First-principles data

PBE gives orthorhombic CoIrNiW (space group Pmmm, no. 47) an enthalpy of formation of -0.09 eV/atom.
optB88-vdW predicts that pyrite-type CdS2 (space group Pa-3, no. 205) (+1% [111] uniaxial strain) has an average volume per atom of 22.0 Å³ per atom.
r2SCAN predicts that rutile-type O2Zr (space group P42/mnm, no. 136) has a calculated Eg of 4.21 eV. As measured, O2Zr (phase not stated) has a band gap of 5.8 eV (gate oxide).
PET-OMat-S (machine-learned potential) gives Mn2Ti Laves phase (+1% (0001) biaxial strain) an average volume per atom of 12.7 Å³ per atom. In experiments on unstrained Mn2Ti (P63/mmc), the volume is 13.27 Å³/atom (diffraction).
LDA predicts that orthorhombic ordered Mg0.4Cd0.2Zn0.4Te (space group Imm2, no. 44) has a calculated Eg of 1.31 eV.
PBEsol predicts that hexagonal AlCo3SiY (space group P6/mmm, no. 191) (remark: doubtful: it includes the strain energy of another functional's geometry) has a total-energy difference E − E(ordered P63/mmc) of -19.05 meV per atom.
LDA predicts that trigonal C6SiTa5 (space group P31m, no. 157) has an average volume per atom of 12.2 Å³ per atom.
r2SCAN predicts that rhombohedral Al10MoNb (space group R-3, no. 148) has an enthalpy of formation of -0.27 eV/atom.
PBE predicts that orthorhombic BaI2 (space group Pnma) (+0.75% uniaxial strain along [100]) has a maximum distance from Ba to its first-shell neighbors of 3.643 angstrom and an average lateral strain of -0.267 %.
PET-OMat-S (machine-learned potential) predicts that spinel In2MnO4 (-1.5% (001) biaxial strain) (remark: without LO-TO splitting) has an ω_max(Γ) of 560 cm-1.
PET-MAD-S 1.6 (machine-learned potential) predicts that trigonal AlBGaN3 (space group P3m1, no. 156) (pressurized to 4 GPa) has an average volume per atom of 9.1 Å³ per atom.
r2SCAN+rVV10 predicts that trigonal Ga3O6Sc (space group P-3m1, no. 164) (using the ScIn3O6 cell parameters) has an electron effective mass m* of 0.25 m_e.
SevenNet-0 (machine-learned potential) gives trigonal Al6CoNiRu (space group P3m1, no. 156) an enthalpy of formation of -0.43 eV/atom.
PBE gives orthorhombic NiPtSi2 (space group Pmc21, no. 26) a near-Fermi-level density of states (DOS, window half-width ≈ 0.2 eV) of 0.237 states/eV per atom.
PBE+U gives Tl3Mn2F7 (space group I4/mmm) an enthalpy of formation of -2.50 eV/atom.
PBEsol predicts that rock-salt LaTe (space group Fm-3m) has a bulk modulus K of 62 GPa. In the lab, it shows a bulk modulus of 60.6 GPa.
optB88-vdW predicts that weberite-type O7TaY3 (space group C2221, no. 20) (+2% [010] uniaxial strain, lateral dimensions fixed) has a hole effective mass mh* harmonically averaged over directions of 1.834 m_e.
PBE gives RuCuAl4 (space group P21/m) (+1.5% uniaxial strain along [001]) a near-Fermi-level density of states (DOS, window half-width ≈ 0.4 eV) of 0.409 states/eV per atom.
PET-OMat-S (machine-learned potential) predicts that triclinic ordered Mg0.25Cd0.5Zn0.25Se (space group P1, no. 1) has an enthalpy of formation of -0.79 eV/atom.
r2SCAN gives GaIn4As5 (space group Cm) an average volume per atom of 27.3 Å³ per atom.
r2SCAN gives tetragonal ordered AlP0.6As0.4 (space group I-4m2, no. 119) a static dielectric constant ε0 of 9.8.
r2SCAN predicts that L12 FePd3 has an average volume per atom of 14.4 Å³ per atom.
PET-OMat-S (machine-learned potential) predicts that monoclinic CoIr3Si4 (space group Pm, no. 6) has an enthalpy of formation of -0.63 eV/atom.
PBEsol predicts that a 2D form of AlB3N2P2 (under an in-plane biaxial strain of -3%) (remark: doubtful) has an electron affinity (EA) of 3.85 eV.
PBEsol gives tetragonal CoNiO6Sr2 (space group P4/mmm, no. 123) an average volume per atom of 10.8 Å³ per atom.
GFN1-xTB (tight binding) gives orthorhombic B3GaN2P2 (space group Imm2, no. 44) ((010) biaxial strain, ε∥ = +1.6%, ε⊥ = 0) a strain-induced change in total energy of 6.840 meV per atom and an average in-plane normal stress (+ tensile, − compressive) of 4.690 GPa.
LAK gives Y2Al3B3N8 (space group Pm) (on the lattice of In2Al3B3N8) a hole effective mass mh* harmonically averaged over directions of 1.788 m_e.
PBEsol predicts that tetragonal Mg2O4SnZn (space group I4mm, no. 107) (pressurized to 2 GPa) has a calculated Eg of 1.66 eV.
r2SCAN predicts that Sn2CGe (space group P-4m2) (at 6 GPa) has a min. optical phonon freq. at Γ (imag. as negative) of 71.30 cm-1.
PBE predicts that tetragonal O3RuSr (space group I4/mcm, no. 140) (+2.4% (001) biaxial strain) has a magnetic moment of 0.36 μB per atom. When unstrained O3RuSr (orthorhombic perovskite, Pnma) is measured, the saturation moment per atom is 0.28 μB.
r2SCAN gives monoclinic LaO4Ta (space group P2/c, no. 13) (+0.5% [001] uniaxial strain) a min. optical phonon freq. at Γ (imag. as negative) of 101.4 cm-1.
PBE+D3(BJ) predicts that trigonal ordered W0.5Mo0.5SSe (space group P3m1, no. 156) (pressurized to 1 GPa) has a calculated smallest direct gap of 1.243 eV. Experiment gives W0.5Mo0.5SSe (alloy, P63/mmc) an optical gap of 1.74 eV (nanostructure, UV-Vis absorbance).